trigonal Mo3WS3Se5 (space group P3m1), (0001) biaxial strain, ε∥ = +2.4%, ε⊥ = 0
functional: HSE06@PBE
calculated Eg (direct): 1.795 eV

Ge3Si3N8 (space group R3), +2% biaxial strain in the (10-10) plane
functional: DFT (PBEsol)
remark: doubtful
hole effective mass (harmonic mean over directions): 1.248 m₀
strain energy Es: 11.27 meV per atom

orthorhombic AlCuTa (space group Cmmm)
functional: MACE-MPA-0 (machine-learned potential)
ΔHf: -0.1 eV/atom

LiNbO3-type InFeO3 (space group R3c), +1% biaxial strain in the (11-20) plane
functional: r2SCAN meta-GGA
remark: not the ground state
average volume per atom: 12 Å3/atom
experimental value: unstrained InFeO3 (P63/mmc): volume 11.67 Å³/atom (296 K, diffraction)